DFT results

Crystal & Symmetry & System & Functional & Remark & Result & observed \\
\hline
Bi2SSeTe & - & sheet & r²SCAN & doubtful & ionization potential 6.10 eV & - \\
SnZnSeTe & R3m & bismuth replacing tin (Bi_Sn), 1 out of 7 & GGA-PBEsol & - & density of states within about 0.4 eV of the Fermi level 0.264 states/eV per atom & - \\
hafnium molybdenum silicide HfMoSi & Pnma & (100) face, 6.9 Å thick layer & GGA-PBE & - & density of states within about 0.2 eV of the Fermi level 0.812 states/eV per atom & - \\
In6TeSe2S3 & Cm & sheet, 2 layers & HSE & doubtful & electron affinity 4.62 eV & - \\
orthorhombic BaCl₂ (001) & - & 4.7 Å thick layer & PBE0@PBE & - & ionization potential 9.16 eV & - \\
iridium tungsten oxide IrWO₅ & Amm2 & neutral antisite iridium on the tungsten sublattice (Ir_W), supercell of 28 atoms & vdW-DF2 & - & density of states within about 0.4 eV of the Fermi level 0.307 states/eV per atom & - \\
indium gallium sulfide InGaS₂ & P3m1 & - & PBE+D3(BJ) & - & elastic constant C13 12.08 GPa; elastic constant C33 38.46 GPa; elastic constant C44 11.12 GPa & - \\
RhPt & R-3m & (11-20) surface, 9.5 Å film & GGA-PBEsol & - & density of states within about 0.2 eV of the Fermi level 1.810 states/eV per atom & - \\
indium aluminum gallium sulfide In₂AlGaS₆ & R3 & - & HSE06@PBE & - & calculated band gap 1.56 eV & - \\
BCT-ZnO (100) & - & 5.5 Å thick layer & GGA-PBEsol & - & electron affinity 4.03 eV & ZnO (P63mc): electron affinity 4.2 eV (approximate value) \\
iridium copper germanide IrCuGe₂ & Pnnm & - & PET-MAD-S 1.6 (machine-learned potential) & - & formation energy -0.19 eV per atom & - \\
GePtS₂Se₂ & P2/m & two-dimensional structure, 2-layer slab & HSEsol & - & electron affinity 4.80 eV & - \\
PbZrS₂F₂ & - & neutral antisite zirconium on the lead sublattice (Zr_Pb) in a sheet, supercell of 24 atoms & GGA-PBE & doubtful & work function 4.98 eV & - \\
sinoite (Si₂N₂O) & - & neutral nitrogen vacancy (V_N), supercell of 30 atoms & AM05 & - & calculated widest gap near the Fermi level 1.835 eV; calculated gap between filled and empty levels 0.467 eV & - \\
Al₂B₂PN₃ & Imm2 & - & PET-OMat-S (machine-learned potential) & doubtful: it includes the strain energy of another functional's geometry & formation energy -0.68 eV per atom & - \\
Y₂Al₂GeSi & C2/m & - & LDA & - & density of states within about 0.4 eV of the Fermi level 0.316 states/eV per atom & - \\
Na₂ZnGeO₄ (010) & C2/m & 6.1 Å thick layer & HSE06@PBE & - & calculated band gap 4.09 eV & - \\
TaTiPN & I-4m2 & - & PBE+rVV10L & - & density of states within about 0.4 eV of the Fermi level 0.630 states/eV per atom & - \\
Zr4CN3 & Pm-3m & - & GGA-PBEsol & - & density of states within about 0.4 eV of the Fermi level 0.285 states/eV per atom; energy of mixing from ZrN and ZrC in the Fm-3m structure -33.54 meV/atom & - \\
BiSbTe₃ & R3m & - & PET-OMat-S+D3(BJ) (machine-learned potential) & - & formation energy -0.17 eV per atom & - \\
SnSSe & P3m1 & two-dimensional structure, 3-layer slab & revTPSS & - & calculated band gap 0.78 eV & SnSSe (alloy, P-3m1): band gap 1.59 eV (nanostructure, diffuse reflectance) \\
CoFe intermetallic & R-3m & (11-20) face, 7.6 Å thick layer & GGA-PBE & - & work function 4.07 eV & - \\
indium aluminum oxide InAlO₃ & R3c & - & LDA & - & mean electron effective mass 0.30 electron masses & - \\
Cs₂IBr & P4/mmm & selenium replacing bromine (Se_Br), 1 out of 8 & GGA-PBEsol & - & lattice constant a 5.270 Å; lattice constant c 7.455 Å; mean distance from the doped site to its 6 nearest neighbours 3.757 Å; change in volume per atom 0.142 % & - \\